| Crystal | Space group | Case | Theory | Remark | Result | measured |
|---|---|---|---|---|---|---|
| ZrTiSi2 | Pmmm | - | r2SCAN | - | electronic DOS in a window of about ±0.2 eV centered on the Fermi energy 0.459 states/eV per atom; mean carrier speed at the Fermi energy 4.966 10⁵ m/s | - |
| laffittite (HgAgAsS$_3$) | - | - | AM05 | doubtful: it includes the strain energy of another functional's geometry | ΔH$_f$ -0.10 eV atom⁻¹ | - |
| Hf$_2$YKO$_6$ | Amm2 | - | HSE06@PBE | - | computed minimum direct energy gap 6.250 eV | - |
| Bi$_2$Sb | C2/m | - | PBEsol | - | a 8.050 Å; length of lattice vector b 4.459 Å; cell parameter along the c axis 11.02 Å; density 9.068 g/cm3; nearest-neighbor distance averaged over all atoms 3.001 Å; lattice parameter β (conventional cell) 91.85 deg | Bi2Sb (R-3m): density = 8.886 g/cm³ (287.15 K, specific gravity of Bi-Sb alloy) |
| Cu$_2$SrO$_2$ | I4$_1$/amd | biaxial ε$_∥$ = -2%, (110) plane | r2SCAN | - | computed band-gap energy 1.91 eV | Cu2SrO2 (I41/amd): band gap = 3.2 eV (p-type) |
| ordered Sr$_{0.5}$Ca$_{0.5}$O | R$\bar{3}$m | -1.2% uniaxial strain parallel to [0001] | HSE06+D4 | - | computed band-gap energy 4.92 eV | - |
| GaYO$_3$ | R32 | - | r2SCAN | without LO-TO splitting | highest-frequency Γ mode without LO–TO splitting 650 cm-1 | - |
| C15 Fe$_2$Zr | Fd$\bar{3}$m | - | PBEsol | doubtful | electronic DOS in a window of about ±0.2 eV centered on the Fermi energy 0.880 states/eV per atom | - |
| ZnSe | P4/nmm | +3% biaxial strain in the (001) plane | PBE+D3(BJ) | without LO-TO splitting | highest-frequency Γ mode without LO–TO splitting 225 cm-1 | unstrained ZnSe (zinc blende, F-43m): highest zone-centre phonon = 205 cm⁻¹ (powder, 300 K, Raman scattering) |
| ReVMo$_2$S$_8$ | Pmm2 | biaxial ε$_∥$ = +2%, (010) plane | LDA | - | average volume per atom 16.8 Å³/atom | - |
| AlIn$_2$Sb$_3$ | P3m1 | - | PBE+D4 | - | computed band-gap energy 0.15 eV | - |
| rock-salt hafnium mononitride | Fm$\bar{3}$m | - | LDA | - | electronic DOS in a window of about ±0.2 eV centered on the Fermi energy 0.286 states/eV per atom; mean carrier speed at the Fermi energy 11.52 10⁵ m/s; G$_{Hill}$ 179.6 GPa; aggregate Young's modulus Y (VRH) 450.8 GPa; C$_{11}$ 687.7 GPa; C$_{12}$ 116.3 GPa | shear modulus = 174 GPa (rock salt), Young's modulus = 411 GPa (rock salt), C11 = 679 GPa (295 K, neutron scattering), C12 = 119 GPa (295 K, neutron scattering) |